Computed values

| crystal | symmetry | case | method | highest spin magnetic moment among all atomic sites [μB] | expt. |
|---|---|---|---|---|---|
| LiFePO4 (lithium ferrophosphate) | Fdd2 | FM state | LAK | 3.676 | LiFePO4 (olivine, orthorhombic, Pnma): ordered moment 4.09 μB (for Fe, quoted from earlier work) |